Calculated properties

* Ge2Sc2Te5 (P-3m1): HSE06 computed band-gap energy 1.04 eV
* Al2TaNbN4O2 (P1): PBE d_max from Al to its first coordination shell 1.909 angstrom
* S₃Se₇Sn₅ (Cm, No. 8), (010) plane strained biaxially by +2.4%, remaining dimensions unchanged: PBE+D3(BJ) average nearest-neighbour interatomic distance 2.678 angstrom, minimum first-shell coordination distance d_min of Sn 2.611 angstrom, d_max from Sn to its first coordination shell 2.762 angstrom
* CdMg₂O₄Pb (P4mm, No. 99): PBE0@PBE computed band-gap energy 2.08 eV
* Al₃Ga₅N₈ (P1, No. 1): PET-MAD-S 1.6 (machine-learned potential) ΔE relative to the Cm ordered structure (50% unlike pairs) -1.081 meV atom⁻¹
* zinc-blende GaN (F-43m), +1% biaxial strain in the (110) plane: LDA V/N 11.7 Å^3/atom; vs expt.: unstrained GaN (P63mc): volume 11.52 Å³/atom (diffraction)
* BaBrClO₆ (Cc, No. 9), (010) plane strained biaxially by +2.4%, remaining dimensions unchanged: PBEsol (remark: doubtful) electron effective mass 1.95 m_0
* B₂GaN₃ (Imm2, No. 44), (001) plane strained biaxially by +1.6%, remaining dimensions unchanged: HSE06@PBE computed lowest direct band-gap energy E_dir 4.500 eV